Simulation summary

## α-GaLiO2 [R-3m, no. 166], +2.4% strain along the [11-20] axis, no transverse cell relaxation
WC results
calculated minimum direct band gap: 3.874 eV
experiment: unstrained GaLiO2 (Pna21): band gap 5.6 eV (powder, optical band gap)